compound  symmetry  theory  volume [Å³/atom]  observed
Ga1 Li1 Se2  Pccm  rev-vdW-DF2  23.5  Ga1 Li1 Se2 (Pna21): volume 22.98 Å³/atom (diffraction)